Simulation summary

berlinite-type GaPO₄ (under biaxial strain of -2% in the (0001) plane) was studied in CHGNet 0.3.0 (machine-learned potential), where its mean atomic volume equals 13 Å³/atom. Experimentally, unstrained GaPO4 (P3121) has a volume of 12.74 Å³/atom (293 K, diffraction).

MgZrBi2 (R-3m) (-1% uniaxial strain along [0001]) was studied in r2SCAN, where its DOS within ~0.2 eV of EF equals 0.323 states/eV per atom and its average Fermi velocity equals 5.380 10⁵ m/s.

Within PBE+U, orthorhombic GdRuSn (Pnma) is found to have a mean atomic volume of 22 Å³/atom.

Within GFN1-xTB (tight binding), wurtzite AlAs (lattice parameters set to GaAs values) is found to have an elastic constant C44 of 21.35 GPa, a ν_VRH of 0.198, a polycrystalline longitudinal sound velocity of 4.416 km/s, a transverse sound velocity vt of the polycrystalline aggregate of 2.710 km/s and a Debye characteristic temperature from elastic data of 308.5 K. In the lab, unstrained AlAs (F-43m) shows a longitudinal speed of sound of 5.7 km/s (approximate, derived from GaAs/AlAs superlattice line frequencies with elastic model, along growth axis, Raman folded acoustic phonons). In the lab, unstrained AlAs (sphalerite, F-43m) shows a Debye temperature of 417 K. In the lab, unstrained AlAs (zincblende, F-43m) shows a Poisson's ratio of 0.26.

Within PBEsol, an atomically thin sheet of CuTe (remark: doubtful) is found to have a DOS within ~0.2 eV of EF of 0.315 states/eV per atom.

Within LDA, Ru (under biaxial strain of +0.75% in the (101̄0) plane) is found to have a mean atomic volume of 13 Å³/atom. As measured, unstrained Ru (P63/mmc) has a volume of 13.57 Å³/atom (diffraction).

Within r2SCAN+D3(BJ), trigonal ordered SnS₁.₇₅Se₀.₂₅ (P3m1) is found to have a conduction-band effective mass of 0.39 mₑ.

Within SevenNet-l3i5 (machine-learned potential), FeRu (P4/mmm) (-0.5% uniaxial strain along [100]) is found to have a lowest zone-centre optic mode frequency (negative when imaginary) of 104.0 cm⁻¹.

Within rSCAN, hexagonal ZrN (P6₃/mmc) (+1.5% strain applied along the [112̄0] axis) is found to have a DOS within ~0.2 eV of EF of 0.257 states/eV per atom, a total energy per atom referenced to zero strain of 3.482 meV per atom and an axial stress under uniaxial loading (tensile positive) of 6.344 GPa.

Within GFN1-xTB (tight binding), cubic ordered Si₀.₃₇₅Ge₀.₆₂₅ (P4̄3m) is found to have a lowest zone-centre optic mode frequency (negative when imaginary) of 69.58 cm⁻¹.

Within LDA (VWN), wurtzite ZnS is found to have a calculated minimum direct band gap of 1.816 eV. In the lab, it shows a band gap of 3.91 eV (2H, 2 K, gap at Gamma).

Within SevenNet-0 (machine-learned potential), cubic NiCu₂Ti (F4̄3m) is found to have a lowest zone-centre optic mode frequency (negative when imaginary) of 127.3 cm⁻¹.